Al₄N₂PAs (space group No. 82) by r2SCANh => calculated VBM–CBM gap 2.11 eV
gold silicide (AuSi) (space group No. 62) by LDA => density of states within about 0.2 eV of the Fermi energy 0.436 states/eV per atom
α-Sb₂Te₃, +1.6% uniaxial strain along [1-100], other dimensions held by LDA => wavenumber of the lowest-lying optical phonon at the Brillouin zone centre (negative if imaginary) 50.22 1/cm
α-TiPt, +4.5% uniaxial strain along [001] by PBEsol => wavenumber of the lowest-lying optical phonon at the Brillouin zone centre (negative if imaginary) 62.02 1/cm
magnesium lead tin sulfide (Mg₂Pb₂SnS₅) (space group No. 160) by HSE06 => E_f -0.87 eV/atom
ZrSiC₂ (space group No. 186), -2.25% biaxial strain in the (0001) plane, other dimensions held by PBEsol => strain-induced change in total energy 17.08 meV atom⁻¹, direction-averaged in-plane stress σip (positive for tension) -9.472 GPa
HfRuI6 (space group P-31m), +1.5% biaxial strain in the (0001) plane, other dimensions held by PET-MAD-S 1.6+D3(BJ) (machine-learned potential) (remark: without LO-TO splitting) => highest optical phonon frequency at Γ 195 1/cm
intermetallic Zn₃AgCu₂ (space group No. 123) by HSE06 (remark: doubtful: it relaxed to a cell whose proportions differ from the given one's by over 8%) => volume per atom 14.0 Å³ per atom
mercury chromium fluoride (HgCrF₆) (space group No. 148) by r2SCAN+rVV10 => net spin moment 0.25 μ_B/atom
Rb2Li2SeTe (space group P4mm) by PET-MAD-S 1.6 (machine-learned potential) => E_f -1.32 eV/atom
zirconium titanium telluride (Zr₃Ti₃Te₄) (space group No. 38) by r2SCAN-L => calculated VBM–CBM gap 0.00 eV
gallium aluminum phosphide (Ga₂Al₃P₅) (space group No. 119) by PBEsol => wavenumber of the lowest-lying optical phonon at the Brillouin zone centre (negative if imaginary) 87.34 1/cm
BAl2P3 (space group Immm) by PBEsol (remark: doubtful: it relaxed to a cell whose proportions differ from the given one's by over 8%) => density of states within about 0.2 eV of the Fermi energy 0.319 states/eV per atom
potassium calcium indium iodide (KCa₂InI₆) (space group No. 146) by PBEsol => polycrystalline shear modulus in the Voigt-Reuss-Hill approximation 5.64 GPa, VRH-averaged elastic modulus E 15.28 GPa, elastic stiffness coefficient c11 26.37 GPa, elastic stiffness coefficient c12 16.83 GPa, elastic stiffness coefficient c13 13.80 GPa
iridium aluminum germanide (Ir₅Al₄Ge) (space group No. 123) by HISS => calculated VBM–CBM gap 0.00 eV
Y2O2ClBr (space group P4mm) by PBEsol => volume per atom 18.2 Å³ per atom
manganese cobalt silicide (MnCoSi₄) (space group No. 123), on the lattice of MnOsSi4 by HSE06 => wavenumber of the lowest-lying optical phonon at the Brillouin zone centre (negative if imaginary) 115.9 1/cm
Zr₂VWCo₂Si₄ (space group No. 21) by r2SCAN+rVV10 => net spin moment 0.48 μ_B/atom
In3GaP4 (space group P3m1) by PBEsol+D3(BJ) => E_f -0.16 eV/atom
intermetallic ZrTaTi₂ (space group No. 225) by r2SCAN => mass density 8.235 g/cc, average nearest-neighbour interatomic distance 2.888 Å, lattice parameter a 6.670 Å, average nearest-neighbor distance at the 8-coordinate Ti site 2.888 Å
sodium potassium iodide (Na₄KI₅) (space group No. 71) by PBEsol => directionally averaged hole effective mass (harmonic mean) 0.806 m0, polycrystalline shear modulus in the Voigt-Reuss-Hill approximation 8.22 GPa, VRH-averaged elastic modulus E 20.99 GPa, polycrystalline Poisson's ratio ν (Hill average) 0.277, longitudinal sound speed in the polycrystalline material 2.705 km/s
intermetallic TiFeNiAl (space group No. 216), +4.5% biaxial strain in the (001) plane by WC => density of states within about 0.2 eV of the Fermi energy 0.711 states/eV per atom, Fermi-surface average of vF 2.750 10⁵ m/s, spin polarisation in the vicinity of the Fermi level 4.03 %, maximum local spin moment 0.489 μ_B
tin oxide (SnO₂) (space group No. 31) by RPA@r2SCAN (remark: doubtful: it includes the strain energy of another functional's geometry) => E_f -1.76 eV/atom; vs measured: SnO2 (P42/mnm): formation enthalpy -577.6 kJ/mol (298 K)
cadmium mercury telluride (CdHg₃Te₄) (space group No. 160), at 0.5 GPa by PET-MAD-S 1.6 (machine-learned potential) (remark: without LO-TO splitting) => highest optical phonon frequency at Γ 149 1/cm
monoclinic LuOF by PET-OMat-S (machine-learned potential) => volume per atom 13.3 Å³ per atom
baddeleyite-type HfO₂, -1.2% uniaxial strain along [100] by r2SCAN (remark: without LO-TO splitting) => highest optical phonon frequency at Γ 786 1/cm; vs measured: unstrained HfO2 (P21/c): highest zone-centre phonon 773 cm⁻¹ (Raman scattering)
HfZr₄S₃Se₇ (space group No. 156), +1% uniaxial strain along [11-20] by LDA => calculated minimum direct energy gap 0.625 eV
BeO2 (space group Pa-3) by N12 => static dielectric constant 13.2
VIr (space group C2/m) by HSE06 => density of states within about 0.4 eV of the Fermi energy 0.779 states/eV per atom
lanthanum platinum germanide (LaPt₂Ge₂) (space group No. 139) by r2SCAN => volume per atom 19.7 Å³ per atom
BeMgCd₂Te₂Se₂ (space group No. 35) by r2SCAN+D3(BJ) => E_f -0.74 eV/atom
SrTl2P2 (space group C2/m) by r2SCAN => volume per atom 27.9 Å³ per atom